Calculated properties

NaFeAs (space group P4/nmm), -2.4% biaxial strain in the (001) plane by MS2 (remark: doubtful: the average over energy may be far from the value at the Fermi level itself, and can even change the other way) => average DOS within approximately ±0.2 eV of the Fermi level 0.493 states/eV per atom
hexagonal CdTe by DFT (PBEsol) => C33 69.98 GPa, C44 11.44 GPa, Poisson's ratio from the Hill-averaged bulk and shear moduli 0.351, aggregate compressional wave velocity V_P 3.196 km/s, transverse acoustic velocity v_T in polycrystalline form 1.532 km/s, Θ_D (elastic) 157.8 K; vs measured: CdTe (F-43m): Poisson's ratio 0.4, Debye temperature 162 K; CdTe (zincblende, F-43m): longitudinal speed of sound 3.4 km/s (300 K), transverse speed of sound 1.7 km/s (300 K)
Cd3BeS2Se2 (space group P3m1, #156), -0.5% biaxial strain in the (11-20) plane by PET-OMAD-S (machine-learned potential) => E_strain 0.333 meV/atom, mean in-plane stress σ_∥ (positive = tensile) -0.443 GPa
NiCoSi4 (space group C2/m, #12) by DFT-LDA => volume per atom 12 Å^3/atom
SnSSe, sheet, +2.4% uniaxial strain along a shortest lattice vector by DFT (PBEsol) => directional harmonic mean hole mass ⟨1/m_h*⟩⁻¹ 0.345 mₑ, E_strain 4.258 meV/atom, 2D uniaxial stress σ (positive in tension) 1.401 N/m
TiCaO3 (space group Cmcm, #63) by rigid-ion Morse (force field) => volume per atom 11 Å^3/atom; vs measured: TiCaO3 (Pnma): volume 11.17 Å³/atom (298 K, diffraction)
K3Sb (space group Fm-3m, #225), at 2 GPa by DFT-LDA => volume per atom 31 Å^3/atom; vs measured: K3Sb (P63/mmc) at ambient pressure: volume 42.02 Å³/atom (diffraction)
alpha-SnS, -1.2% biaxial strain in the (100) plane by DFT-LDA => calculated E_g^dir 0.554 eV; vs measured: unstrained SnS (orthorhombic alpha, Pnma): smallest direct gap 1.5 eV
SnSe, ultrathin sheet by HSE06 hybrid DFT => EA 3.2 eV
Zn5MgO6 (space group P31m, #157) by rigid-ion Morse (force field) => volume per atom 12 Å^3/atom
ZrSe2, ultrathin sheet, on the lattice of PtSe2 by r2SCAN meta-GGA => E_vac − E_VBM 5.7 eV
Al3P2As (space group I-4m2, #119) by GFN1-xTB (tight binding) (remark: without LO-TO splitting) => ω_max(Γ) 406 cm⁻¹